Computed values

Formula & Symmetry & Case & Method & Remark & Volume [Å³ per atom] & lab value \\
\hline
Ga$_{4}$PAs$_{2}$Sb & Amm2 & - & PET-OMAD-S+D3(BJ) (machine-learned potential) & - & 22.7 & - \\
NiCdS$_{2}$ & P3m1 & - & PBE & - & 20.8 & - \\
Mo$_{2}$TiHfCN$_{3}$ & P3m1 & 1/1 SL & PBE & - & 10.7 & - \\
NiCoIr$_{2}$Ru$_{4}$ & Pmmn & 2/2 SL & MACE-MPA-0 (machine-learned potential) & - & 13.4 & - \\
SnCuMg & F$\bar{4}$3m & - & r2SCAN & - & 19.6 & volume = 20.09 Å³/atom (diffraction) \\
CrTiN$_{2}$ & P4/nmm & 2/2 SL & MACE-MPA-0 (machine-learned potential) & not the ground state & 9.1 & - \\
ZnMgSrN$_{2}$ & P2/c & 2/2 SL & PBE & - & 14.2 & - \\
NiMnY$_{2}$O$_{6}$ & P$\bar{6}$m2 & 1/1 SL & PET-OMat-S (machine-learned potential) & - & 12.7 & - \\
NiCoGeSi & Pm & 2/2 SL & MACE-MPA-0 (machine-learned potential) & - & 12.7 & - \\
α-Ti & - & - & PBE & - & 17.4 & volume = 17.66 Å³/atom (diffraction) \\
face-centered cubic Au & - & - & rSCAN & - & 17.6 & volume = 16.88 Å³/atom (293 K, diffraction) \\
ZrPbO$_{3}$ & P4mm & - & SevenNet-l3i5 (machine-learned potential) & - & 15.2 & ZrPbO3 (Pbam): volume = 14.25 Å³/atom (300 K, diffraction) \\
TaInS2 & P-6m2 & - & MACE-MPA-0 (machine-learned potential) & - & 21.8 & - \\
SnGe$_{3}$Te$_{4}$ & Cm & - & PET-OMat-S (machine-learned potential) & - & 29.7 & - \\
AlWB MAB phase & - & - & PET-MAD-S 1.6 (machine-learned potential) & - & 11.5 & - \\
K$_{2}$ClI & C2/m & - & PET-OMAD-S+D3(BJ) (machine-learned potential) & - & 34.0 & - \\
Cd4S2TeSe & Pm & 1 + 1 superlattice & Stillinger-Weber (force field) & - & 27.6 & - \\
Al$_{2}$YLaO$_{6}$ & R$\bar{3}$ & 2/2 SL & BLYP & - & 11.2 & - \\
calcite-type ZnCO$_{3}$ & - & - & PBEsol & - & 9.3 & volume = 9.39 Å³/atom (diffraction) \\
Sn$_{2}$MgBr$_{6}$ & P$\bar{3}$1m & - & PET-OMat-S+D3(BJ) (machine-learned potential) & - & 31.1 & - \\
InGaPAs & Pm & - & LDA & - & 23.8 & - \\
zinc-blende SiGe & - & 1/1 SL & PBE & - & 22.1 & - \\
A15 IrMo$_{3}$ & - & - & PET-MAD-S 1.6 (machine-learned potential) & - & 15.3 & - \\
Zr$_{2}$CN & P$\bar{3}$m1 & 3/3 SL & PBEsol & - & 12.3 & - \\
Al$_{2}$GaIn$_{3}$Sb$_{6}$ & P$\bar{4}$m2 & - & MACE-MPA-0 (machine-learned potential) & - & 32.8 & - \\
AlZr$_{2}$AsTe$_{2}$ & P$\bar{4}$m2 & - & PET-OMat-S (machine-learned potential) & doubtful: it relaxed to a cell whose proportions differ from the given one's by over 8% & 22.0 & - \\
fcc Ru & - & - & PBEsol & - & 13.4 & Ru (P63/mmc): volume = 13.57 Å³/atom (diffraction) \\
rock-salt SrSe & - & - & r²SCAN+D3(BJ) & - & 30.3 & volume = 30.23 Å³/atom (diffraction) \\
SnPd$_{2}$Ge & Pmn2$_{1}$ & - & r2SCAN & - & 17.8 & - \\
PdCo & P$\bar{6}$m2 & 1/1 SL & CHGNet 0.3.0 (machine-learned potential) & - & 13.4 & - \\
Si6GeCSn4 & Pc & 2 + 2 superlattice & MACE-MPA-0 (machine-learned potential) & - & 22.4 & - \\
NbTaTiHfN$_{4}$ & P2/m & 1/1 SL & PBE & - & 10.7 & - \\